First-principles data

| Crystal | Space group | Case | Method | Remark | Result | lab value |
|---|---|---|---|---|---|---|
| zinc tin phosphide (ZnSnP$_{2}$) | P$\bar{4}$m2, no. 115 | - | DD-RSH-CAM with spin-orbit coupling | - | calculated band gap 1.32 eV | ZnSnP2 (chalcopyrite, I-42d): band gap = 1.45 eV (300 K, direct, undoped) |
| K$_{3}$Al$_{12}$O$_{4}$N$_{10}$ | I$\bar{4}$m2, no. 119 | - | r2SCAN+rVV10 | - | volume 12.1 Å³/atom | - |
| tantalum carbide (Ta$_{26}$C$_{27}$) | R$\bar{3}$m, no. 166 | - | r²SCAN | - | bulk modulus 326 GPa | - |
| Pd2SbAs2P | P21 | - | r²SCAN | - | volume 18.9 Å³/atom | - |
| MgZnTiO4 | P4122 | - | r²SCAN | - | shear modulus 81 GPa; Young's modulus 209 GPa | - |
| HfWMoC$_{2}$N$_{2}$H$_{2}$ | P3m1, no. 156 | - | r2SCAN+rVV10 | - | volume 9.5 Å³/atom | - |
| Mn$_{5}$GeB$_{2}$ | I4/mcm, no. 140 | double counting: fixed, kelvin: 600 | r2SCAN+DMFT at 600 K with a fixed double counting, paramagnetic | - | paramagnet's gap by DMFT 0.0 eV; paramagnet's largest lasting local moment along one axis by DMFT 1.55 μB | - |
| Ni-Cu-Zn-Sn compound Ni$_{2}$Cu$_{2}$Zn$_{3}$Sn | P6$_{3}$/mmc, no. 194 | - | HSE06 | - | calculated band gap 0.00 eV | - |
| scandium cobalt carbide (Sc$_{3}$CoC$_{4}$) | Immm, no. 71 | - | r²SCAN | - | energy of formation -0.54 eV/atom | - |
| ordered In$_{0.5}$Al$_{0.5}$N | Pna2$_{1}$, no. 33 | - | DD-RSH-CAM with spin-orbit coupling | - | calculated excess of the least direct gap over the band gap by DD-RSH-CAM 0.00 eV | - |
| calcium yttrium telluride (CaY$_{2}$Te$_{4}$) | R$\bar{3}$m, no. 166 | - | DD-r2SCANH with spin-orbit coupling | - | calculated band gap 1.80 eV | - |
| Mn-Ni-Al compound Mn$_{3}$Ni$_{3}$Al$_{2}$ | R3m, no. 160 | - | r²SCAN | the magnetic order is undecided | net moment 0.70 μB/atom | - |
| iron gallium carbide (Fe$_{3}$GaC) | R$\bar{3}$m, no. 166 | - | r²SCAN | - | bulk modulus 159 GPa | - |
| cesium beryllium niobium selenide (CsBeNbSe$_{4}$) | I$\bar{4}$, no. 82 | - | r²SCAN | - | energy of formation -1.07 eV/atom | - |
| Ba-Mg-Ni-Cu compound Ba$_{2}$Mg$_{4}$Ni$_{6}$Cu$_{3}$ | R$\bar{3}$m, no. 166 | - | r²SCAN | - | net moment 0.00 μB/atom | - |
| B$_{3}$As$_{2}$P | Cmc2$_{1}$, no. 36 | - | HSE06+D3 | - | calculated band gap 1.74 eV | - |
| LaNiGa | P21/c | (100) surface, no spin | r²SCAN | - | work function 2.92 eV | - |
| indium gallium bismuth oxide (In$_{36}$GaBi$_{35}$O) | Cm, no. 8 | (001) face | r²SCAN | on the first side of (001), with the saddle 0.18 eV below the gas | barrier to splitting gaseous H2O in r2SCAN 0.00 eV | - |
| lanthanum(III) molybdate (La$_{2}$Mo$_{3}$O$_{12}$) | C2/c, no. 15 | - | r2SCANh | - | calculated band gap 4.95 eV | band gap = 3.6 eV (crystalline La2Mo3O12 with isolated MoO4 tetrahedra, powder, diffuse reflectance) |
| TiNi3Zn4 | R-3m | - | GGA-PBEsol | - | volume 12.4 Å³/atom | - |
| Sr2Ga2Se5 | Pna21 | - | r²SCAN | - | volume 28.0 Å³/atom | - |
| Ta$_{15}$SnGeC$_{14}$ | P3m1, no. 156 | - | r²SCAN | - | density 13.75 g/cm³; energy above competing phases 39 meV/atom; cohesive energy 8.13 eV/atom; states at Fermi level 0.34 per eV per atom | - |
| ordered In$_{0.75}$Al$_{0.25}$As | P$\bar{4}$3m, no. 215 | - | a fit to the RPA's screening (on r2SCAN's bands) | - | inverse range of the screening 1.16 Å⁻¹ | - |
| In$_{2}$SeS$_{2}$ | R$\bar{3}$m, no. 166 | Sn$_{In}$ | a hydrogen-like model (on r2SCAN+rVV10's band mass) | a hydrogen-like estimate | defect's donor level, below the conduction-band bottom 0.00 eV; defect's deepest level, from the nearer band edge 0.00 eV | - |
| Sr4PdO5 | I4/m | no spin | r²SCAN | - | energy of formation -2.34 eV/atom | - |
| ScSbO4 | P2/c | - | r2SCAN+rVV10 | - | density 5.52 g/cm³; energy above competing phases -85 meV/atom; cohesive energy 5.69 eV/atom | - |
| calcium yttrium oxide (Ca$_{3}$Y$_{2}$O$_{6}$) | P$\bar{3}$m1, no. 164 | - | r²SCAN | - | shear modulus 64 GPa; Young's modulus 165 GPa | - |
| Zn$_{2}$GaSbN$_{4}$ | Pna2$_{1}$, no. 33 | - | DD-r2SCANH with spin-orbit coupling | - | calculated band gap 2.12 eV | - |
| Sr$_{5}$Pt$_{2}$CuAgSb$_{4}$Cl$_{2}$ | R3m, no. 160 | - | r2SCAN+rVV10 | - | mean surface energy of the equilibrium shape 0.40 J/m²; share of the equilibrium shape on its main form of face 70 %; flatness of the equilibrium shape 4.21; elongation of the equilibrium shape 1; sphericity of the equilibrium shape 0.65; formation energy of a 5 nm particle -1.196 eV per atom | - |
| Ca$_{2}$PN$_{3}$ (101) surface | Cmce, no. 64 | - | r²SCAN | - | surface energy 1.07 J/m2 | - |
| strontium sulfate (SrSO$_{4}$) | P2$_{1}$/c, no. 14 | - | HSEsol | - | net moment 0.00 μB/atom | - |
| Hf$_{2}$IrPdSnAs (10$\bar{1}$4) surface | R3m, no. 160 | - | r²SCAN | may be polar | surface energy 1.87 J/m2 | - |